r2SCAN+rVV10 shifted to the HSE06 gap run on rhombohedral Pb3GeSe4 (space group No. 160) finished: long-wavelength index of refraction = 3.88, optical permittivity ε_opt = 15.0, refractive index at a wavelength of 589 nm = 4.80, long-wavelength birefringence = 0.204, birefringence value (Δn) at λ = 589 nm = 0.357, direct optical absorption onset E_onset at 1 μm⁻¹ = 1.26 eV
HSE run on triclinic C16H17NO3S (space group No. 2) finished: calculated energy band gap = 3.9 eV
r2SCAN+rVV10 run on monoclinic C8H6Cl4CuN4 (space group No. 14) finished: average volume per atom = 12 Å³ per atom [experimental value: volume 12.70 Å³/atom (123 K, diffraction)]
HSE run on rhombohedral GdLi2IO6 (space group No. 148) finished: calculated E_g^dir = 5.00 eV, calculated E_g^SOC = 4.75 eV
r²SCAN run on orthorhombic Ir2RuSc3Ge3 (space group No. 38) finished: K_0 = 171 GPa
r²SCAN run on Ca2MgPd3 (space group R-3m) finished: formation energy from the elements = -0.7 eV per atom
r²SCAN run on monoclinic TaSrBa2O6 (space group No. 14) finished: electronic density of states at the Fermi level N(E_F) = 0.42 per eV per atom
r²SCAN run on orthorhombic CuRhY (space group No. 63) finished: K_0 = 120 GPa
r²SCAN run on hexagonal AlY2 (space group No. 194) finished: V_zz at the Al nucleus = 0.70 ×10²¹ V/m², aluminum electric field gradient (EFG) asymmetry parameter = 0.00, abs(C_Q) for Al = 2.49 MHz, highest ν_NQR(Al) = 0.748 MHz
r²SCAN run on tetragonal Sn2Mg2Ba (space group No. 129) finished: Fermi-level DOS projected onto Ba 5d orbitals (per eV per Ba atom) = 0.14, Fermi-level DOS projected onto Sn 5s orbitals (per eV per Sn atom) = 0.033, Fermi-level DOS projected onto Sn 5p orbitals (per eV per Sn atom) = 0.41
r²SCAN run on orthorhombic GaAu4Ag3 (space group No. 71) finished: Fermi-level DOS projected onto Ag 4d orbitals (per eV per Ag atom) = 0.045, Fermi-level DOS projected onto Au 5d orbitals (per eV per Au atom) = 0.085, Fermi-level DOS projected onto Ga 4s orbitals (per eV per Ga atom) = 0.10, Fermi-level DOS projected onto Ga 4p orbitals (per eV per Ga atom) = 0.46
r2SCAN+rVV10 run on InSn3Te4 (space group P4/mmm) finished: interband ε_2 at 0.5 eV = 11, interband ε_2 at 0.75 eV = 64, interband ε_2 at 1 eV = 40, interband ε_2 at 1.25 eV = 38, interband ε_2 at 1.5 eV = 46, interband ε_2 at 2 eV = 45
r²SCAN run on hexagonal NbTiCP (space group No. 187) finished: average volume per atom = 13 Å³ per atom
r²SCAN run on monoclinic tantalum dioxide fluoride (space group No. 9) finished: formation energy from the elements = -3.2 eV per atom
r²SCAN run on orthorhombic PtTi3N (space group No. 63) finished: Fermi-level DOS projected onto Ti 3d orbitals (per eV per Ti atom) = 0.85, Fermi-level DOS projected onto Pt 5d orbitals (per eV per Pt atom) = 0.36, Fermi-level DOS projected onto N 2p orbitals (per eV per N atom) = 0.059
r2SCAN+rVV10 run on trigonal Ce3Br7Cl (space group No. 156) finished: calculated energy band gap = 0.0 eV